Simulation summary

iron tetranitride (No. 2), biaxial ε_∥ = -2%, (001) plane / LDA / density of states within about 0.2 eV of the Fermi energy: 0.349 states/eV per atom / spin polarization near the Fermi level: -39.42 % / highest spin moment of any atom: 0.146 Bohr magnetons
Ag2Fe2SeTe3 (C2) / MACE-MPA-0 (machine-learned potential) (remark: not the ground state; without LO-TO splitting) / highest Γ-point phonon frequency: 225 cm-1
intermetallic W₅Cu (No. 123), with the lattice vectors of Nb₅Cu / r²SCAN / bulk resistivity × MFP, c direction: 13.40 10⁻¹⁶ Ω m²
scandium tantalum nitride ScTaN₂ (No. 160) / SevenNet-0 (machine-learned potential) / formation energy from the elements: -1.57 eV per atom
intermetallic WPdCu (No. 63) / PBEsol / wavenumber of the lowest-lying optical phonon at the Brillouin zone centre (negative if imaginary): 77.37 cm-1
In₃Ga₃Sb₅As (No. 156) / PET-OMat-S (machine-learned potential) / Hill-averaged shear modulus G_H: 22.18 GPa / E_Hill: 56.10 GPa / C11: 71.74 GPa / C12: 24.59 GPa / C13: 20.81 GPa / C33: 82.00 GPa
In₃Al₂Sb₂As₃ (No. 160) / PBE0-1/3 / calculated band gap E_g: 1.23 eV
YZrBi (I4/mmm) / TM / formation energy from the elements: -0.67 eV per atom
Fr₂NbSeICl₄ (No. 107) / r²SCAN / calculated density: 4.510 g/cm3 / mean nearest-neighbour (NN) spacing: 2.789 Å / a-axis lattice constant: 7.838 Å / ⟨d_NN⟩ for Cl: 2.411 Å / ⟨d_NN⟩ for I: 3.136 Å
niobium monoxide (No. 221), at a pressure of 7.5 GPa / BEEF-vdW / atomic volume: 12.4 Å3/atom; vs measured: NbO (Pm-3m) at ambient pressure: volume 12.44 Å³/atom (diffraction)
Zn₇STe₆ (No. 166) / r²SCAN / wavenumber of the lowest-lying optical phonon at the Brillouin zone centre (negative if imaginary): -122.1 cm-1
AlB2-type HfB2 (P6/mmm), +3% uniaxial strain along [11-20] / PET-OMAD-S (machine-learned potential) / wavenumber of the lowest-lying optical phonon at the Brillouin zone centre (negative if imaginary): 395.5 cm-1
Ga₅As₄Sb (No. 8) / GFN1-xTB (tight binding) / incompressibility: 56 GPa
tantalum chromium ruthenium nitride Ta₂CrRuN₂ (No. 99) / r²SCAN / calculated density: 13.12 g/cm3 / mean nearest-neighbour (NN) spacing: 2.101 Å / ⟨d_NN⟩ for Cr: 2.039 Å / ⟨d_NN⟩ for Ru: 2.103 Å
Be₂Sn₂PAs₃ (No. 5) / mBJ / hole effective mass (harmonic mean over directions): 0.230 m_e
Ga₇P₅As₂ (No. 160) / LDA / calculated band gap E_g: 1.03 eV
intermetallic Pt₅Sn (No. 189) / HSEsol / C33: 352.6 GPa / C44: 29.79 GPa / ν_H: 0.411 / longitudinal sound velocity v_l (polycrystalline): 4.081 km/s / transverse acoustic velocity v_T in polycrystalline form: 1.584 km/s / Debye temperature (elastic): 214.4 K
Cu₃As₂O₈ (No. 2) / vdW-DF-cx (remark: not the ground state) / magnetization M: 0.13 Bohr magnetons per atom
palladium indium arsenide Pd₅InAs (No. 123) / r²SCAN / phonon resistivity ρ_ph perpendicular to c at T = 300 K: 15.28 μΩ·cm / ρ_ph(300 K) along c: 9.982 μΩ·cm / EPC constant λ: 0.115 / electron MFP at 300 K: 28.21 nm
bismuth scandium aluminum oxide Bi₂ScAlO₆ (No. 146) / r²SCAN / calculated minimum direct energy gap: 3.515 eV
CuNiGe₃O₈ (No. 8), biaxial ε_∥ = -0.75%, (100) plane / HSE06 / maximum distance from O to its first-shell neighbors: 2.109 Å / out-of-plane strain ε_⊥ for the (100) orientation: 0.517 %
barium lithium silver phosphide Ba₄LiAg₃P₄ (No. 44) / AM05 (remark: doubtful: it includes the strain energy of another functional's geometry) / formation energy from the elements: -0.79 eV per atom
Zn3S2Se (I-4m2), -0.5% biaxial strain in the (100) plane / PET-OMat-S (machine-learned potential) / strain energy: 0.409 meV/atom / half-trace of the in-plane stress tensor (compression negative): -0.631 GPa
SrMgAl4 (P6/mmm), -1% uniaxial strain along [11-20] / mBEEF / atomic volume: 22.3 Å3/atom